DFT results

BEEF-vdW gives D019 Fe3Ge (P63/mmc) a V/N of 12.2 Å^3/atom. Experimentally, it has a volume of 12.21 Å³/atom (diffraction).
PET-OMat-S (machine-learned potential) gives NbV4Ir (F-43m, No. 216) (remark: without LO-TO splitting) an ω_max(Γ) of 413 cm-1.